Q: What does CHGNet 0.3.0 (machine-learned potential) give for cubic CsSnBr3 (space group Pm-3m, #221) (+0.8% biaxial strain in the (001) plane)?
A: The mean atomic volume is 41.8 Å³ per atom.

Task: estimate the GGA-PBEsol result for MgCdZn4O6 (space group P3m1) (+0.5% uniaxial strain along [1-100]).
Answer: mean atomic volume 12.5 Å³ per atom

Q: What does r2SCAN meta-GGA give for NbCrAlC (space group P-6m2, #187) (+0.8% biaxial strain in the (11-20) plane)?
A: The mean atomic volume is 13.0 Å³ per atom.

Task: estimate the PET-OMAD-S (machine-learned potential) result for LiOsO3 (space group R-3c, #167) (-1.5% biaxial strain in the (0001) plane).
Answer: mean atomic volume 9.6 Å³ per atom

Task: estimate the AM05 result for AuInSe2 (space group P3m1).
Answer: mean atomic volume 28.0 Å³ per atom

Q: What does r2SCAN meta-GGA give for Mg2TlCd (space group F-43m, #216)?
A: The mean atomic volume is 23.5 Å³ per atom.

Q: What does PET-MAD-S 1.6 (machine-learned potential) give for double perovskite Cs2NaBiI6 (-0.75% biaxial strain in the (111) plane)?
A: The mean atomic volume is 46.5 Å³ per atom.

Q: What does CHGNet 0.3.0 (machine-learned potential) give for FePdCo2 (space group I4/mmm, #139)?
A: The mean atomic volume is 12.3 Å³ per atom.

When unstrained VFe (Pm-3m) is measured, the volume is 12.32 Å³/atom (diffraction).
Task: estimate the revPBE result for VFe (space group Pm-3m) (-0.5% biaxial strain in the (001) plane).
Answer: mean atomic volume 12.3 Å³ per atom

Task: estimate the DFT-LDA result for MgZnSbI (space group P3m1).
Answer: mean atomic volume 32.1 Å³ per atom

Task: estimate the GGA-PBE result for Sr2HfMnO6 (space group P4/mmm, #123) (-1% uniaxial strain along [001]) (remark: not the ground state).
Answer: mean atomic volume 12.8 Å³ per atom

Q: What does GGA-PBE give for Al5P3As2 (space group R3m, #160)?
A: The mean atomic volume is 21.9 Å³ per atom.